As measured, GaN (P63mc) has a zone-centre LO phonon of 92 meV, or 742 cm⁻¹. Within HSEsol, wurtzite GaN (P63mc) is found to have a NAC-corrected ω_max at Γ of 766 cm^-1.

In the lab, MnTiO3 (R-3) shows an ordered moment of 4.55 μB (trigonal, for Mn, 4.2 K). pyrophanite (MnTiO3) (R-3) was studied in RPBE, where its local spin moment on Mn equals 4.00 μB.

Measurements on MnSn2 (I4/mcm) find a volume of 20.13 Å³/atom (diffraction). manganese distannide (No. 140) was studied in revPBE, where its volume per atom equals 20.8 Å3/atom.

In experiments on GaS (P63/mmc), the volume is 21.57 Å³/atom (diffraction). Within PBE+D3, beta-GaS (P63/mmc) is found to have a volume per atom of 21.6 Å3/atom.

In experiments on Bi2Mo3O12 (P21/c), the band gap is 2.88 eV. Within rVV10, Bi2Mo3O12 (P21/c) (remark: it relaxed far from the starting structure) is found to have a calculated band gap E_g of 2.61 eV.

As measured, MnNiSb (F-43m) has a Debye temperature of 312 K (bulk, from wave vector dependent scattering, inelastic neutron scattering). Within r2SCAN+rVV10, C1b MnNiSb is found to have a longitudinal sound velocity of 5.00 km s⁻¹, a shear wave velocity of 2.73 km s⁻¹ and a Debye temp. of 354 K.

cubic dithallium dicadmium sulfate was studied in PBE0, where its calculated band gap E_g equals 6.78 eV.

Measurements on TiB2 (P6/mmm) find a = 3.03, c = 3.23 Å (AlB2 type). Within PBEsol, AlB2-type TiB2 (P6/mmm) is found to have a lattice parameter c of 3.186 angstrom.

KAg₂SbS₄ (No. 121) was studied in LAK, where its ΔH_f equals -0.57 eV/atom.

Within PBE+D3, NbRh3 (Pm-3m) is found to have a compression modulus of 275 GPa.

Within r2SCAN+rVV10, sodium trifluoromanganate (No. 62) (remark: in its own antiferromagnetic order) is found to have a net magnetic moment μ of 0.00 μB per atom.

In the lab, ErVO4 (I41/amd) shows a C11 of 256.6 GPa (Brillouin scattering), a C12 of 53 GPa (Brillouin scattering) and a C13 of 79 GPa (Brillouin scattering). Within HSEsol, erbium vanadate (No. 141) is found to have a rigidity modulus μ of the isotropic aggregate of 59.4 GPa, a polycrystalline Young's modulus E of 158 GPa, a Poisson's ratio of a randomly oriented polycrystal of 0.332, an elastic modulus C11 of 285 GPa, an elastic modulus C12 of 56.9 GPa and an elastic modulus C13 of 97.4 GPa.

Measurements on YRh (Pm-3m) find a formation enthalpy of -152 kJ/mol. Within PBE, B2 YRh (No. 221) is found to have a ΔH_f of -0.83 eV/atom.

Within r2SCAN+rVV10, chalcopyrite copper aluminium ditelluride is found to have a volume per atom of 27.0 Å3/atom.

Within RPBE, BaY₂ZnO₅ (No. 62) (remark: of the electrons alone, at long wavelengths) is found to have a refraction index of 2.12 and a birefringence δ of 0.0229.

K₃SmAs₂S₈ (No. 15) was studied in RPBE, where its length of lattice vector a equals 10.859 angstrom, its unit cell dimension b equals 20.173 angstrom, its lattice parameter c equals 9.420 angstrom and its interaxial angle β equals 118.81 degrees.